DFT results

Task: estimate the r2SCAN result for Ge5S6 in #216.
Answer: shear modulus 22 GPa and Young's modulus 53 GPa

Q: What does r2SCAN give for Mo2FeAl4B2 in #59?
A: The shear modulus is 138 GPa and the Young's modulus is 331 GPa.

Q: What does r2SCAN give for LuScPtB3C3Bi in #146?
A: The shear modulus is 60 GPa and the Young's modulus is 154 GPa.

Task: estimate the r²SCAN+rVV10 result for NdScTe6 in C2/m.
Answer: shear modulus 23 GPa and Young's modulus 59 GPa

Q: What does r2SCAN give for Sc9Ti3Mo8Ge4Si12 in #6?
A: The shear modulus is 101 GPa and the Young's modulus is 249 GPa.

Task: estimate the r2SCAN result for Cs4CaP in #129.
Answer: shear modulus 3 GPa and Young's modulus 7 GPa

Task: estimate the r2SCAN result for Sr5Ca4MgTe10 in #166.
Answer: shear modulus 23 GPa and Young's modulus 58 GPa

Task: estimate the r2SCAN result for MgHgCd2S4 in I-42m.
Answer: shear modulus 17 GPa and Young's modulus 47 GPa

Task: estimate the r²SCAN+U result for MoF3 in #182.
Answer: shear modulus 27 GPa and Young's modulus 72 GPa

Q: What does r2SCAN give for Mg7Si2B10 in #187?
A: The shear modulus is 90 GPa and the Young's modulus is 217 GPa.

Task: estimate the r²SCAN+D4 result for As2Te2Se in R-3m.
Answer: shear modulus 22 GPa and Young's modulus 53 GPa

Q: What does PBEsol give for Mg12Se2S21 in #143?
A: The shear modulus is 35 GPa and the Young's modulus is 88 GPa.

Q: What does r2SCAN give for ScB4 in P4/mbm?
A: The shear modulus is 106 GPa and the Young's modulus is 266 GPa.

Q: What does r²SCAN+rVV10 give for Hf3Ni3Bi3Sb in #161?
A: The shear modulus is 64 GPa and the Young's modulus is 163 GPa.

Q: What does r2SCAN give for NaIn3S5 in #55?
A: The shear modulus is 28 GPa and the Young's modulus is 71 GPa.

Q: What does r2SCAN give for Nb6AuIn in #53?
A: The shear modulus is 58 GPa and the Young's modulus is 158 GPa.

Task: estimate the r²SCAN+rVV10 result for AgTe4 in #5.
Answer: shear modulus 15 GPa and Young's modulus 39 GPa

Q: What does r2SCAN give for Bi2MnTiO6 in #4?
A: The shear modulus is 33 GPa and the Young's modulus is 83 GPa.

Q: What does r2SCAN give for MgAgGa in #62?
A: The shear modulus is 28 GPa and the Young's modulus is 75 GPa.

Task: estimate the r2SCAN result for Cu2BeSiSe4 in Pc.
Answer: shear modulus 38 GPa and Young's modulus 98 GPa

Task: estimate the r²SCAN+U result for RhIrWO6 in #150.
Answer: shear modulus 88 GPa and Young's modulus 235 GPa

Q: What does r2SCAN give for Zr5Al3 in #164?
A: The shear modulus is 57 GPa and the Young's modulus is 146 GPa.

Task: estimate the r2SCAN result for Rh4ZnAl3 in Im-3m.
Answer: shear modulus 116 GPa and Young's modulus 293 GPa

Task: estimate the r2SCAN result for Cu2AuVSe4 in P-42c.
Answer: shear modulus 20 GPa and Young's modulus 51 GPa

Q: What does r2SCAN give for CaGe3Si4 in #164?
A: The shear modulus is 57 GPa and the Young's modulus is 136 GPa.

Task: estimate the r²SCAN+rVV10 result for SnS2 in #227.
Answer: shear modulus 31 GPa and Young's modulus 76 GPa

Task: estimate the r²SCAN+rVV10 result for Rb2PdP2 in #63.
Answer: shear modulus 13 GPa and Young's modulus 34 GPa

Experiment gives GaAs (F-43m) a shear modulus of 46.6 GPa. Experiment gives GaAs (zincblende, F-43m) a Young's modulus of 120.4 GPa (isotropic polycrystal average).
Q: What does r²SCAN+rVV10 give for wurtzite GaAs in P63mc?
A: The shear modulus is 47 GPa and the Young's modulus is 117 GPa.

Q: What does r²SCAN+rVV10 give for La2CuSbS5 in #62?
A: The shear modulus is 25 GPa and the Young's modulus is 67 GPa.

Task: estimate the r2SCAN result for Li2Pt3 in #194.
Answer: shear modulus 59 GPa and Young's modulus 156 GPa

Q: What does r2SCAN give for Ni9In7Ga2 in P6/mmm?
A: The shear modulus is 63 GPa and the Young's modulus is 161 GPa.

Q: What does r²SCAN+rVV10 give for MgHf3S6 in C2/m?
A: The shear modulus is 52 GPa and the Young's modulus is 128 GPa.